DFT results

With SevenNet-0 (machine-learned potential), we obtain for Ca2H3PO6 (P-62m) an E_form of -2.00 eV atom⁻¹.
Calculations on SnGe3Se2Te2 (C2/m) with PBEsol yield an E_form of -0.20 eV atom⁻¹.
With PBEsol, we obtain for GaAlAs2 (Pmc21) an E_form of -0.36 eV atom⁻¹.
Calculations on ordered Sn0.2Si0.8C (I-4m2) with r2SCAN yield an E_form of -0.07 eV atom⁻¹.
With PBEsol, we obtain for FeSi (Pm-3m) an E_form of -0.60 eV atom⁻¹. When FeSi (FeSi type, P213) is measured, the formation enthalpy is -19.2 kcal/mol.
Calculations on ordered Sb0.5P1.5In (P-6m2) with PET-OMAD-S (machine-learned potential) yield an E_form of 0.11 eV atom⁻¹.
Calculations on B20 NiSi (P213) with BLYP yield an E_form of -0.13 eV atom⁻¹. Experiment gives NiSi (Pnma) a formation enthalpy of -86.3 kJ/mol.
Calculations on BaSrRuTiO6 (P4/nmm) with PBEsol (remark: doubtful: it includes the strain energy of another functional's geometry) yield an E_form of -2.78 eV atom⁻¹.
With MACE-MPA-0 (machine-learned potential), we obtain for Ge5Si (P-62m) an E_form of 0.01 eV atom⁻¹.
Calculations on TiTaMo2 (Fm-3m) with MACE-MPA-0 (machine-learned potential) yield an E_form of -0.12 eV atom⁻¹.
Calculations on Na2CuClBr2 (P3m1) with PET-OMat-S (machine-learned potential) yield an E_form of -1.23 eV atom⁻¹.
With LDA, we obtain for Pd3Ag3Sn2 (Pmm2) (remark: doubtful: it includes the strain energy of another functional's geometry) an E_form of -0.21 eV atom⁻¹.
With RPBE, we obtain for Ta5WC6 (Cmmm) (remark: doubtful: it includes the strain energy of another functional's geometry) an E_form of -0.51 eV atom⁻¹.
Calculations on InCuO (Cmme) with r2SCAN (remark: doubtful: it relaxed to a cell whose proportions differ from the given one's by over 8%) yield an E_form of -0.54 eV atom⁻¹.
Calculations on SnSrTi2O6 (P4/mmm) with LAK (remark: doubtful: it includes the strain energy of another functional's geometry) yield an E_form of -2.97 eV atom⁻¹.
Calculations on HfTiGe2Si2 (F222) with PBE yield an E_form of -0.44 eV atom⁻¹.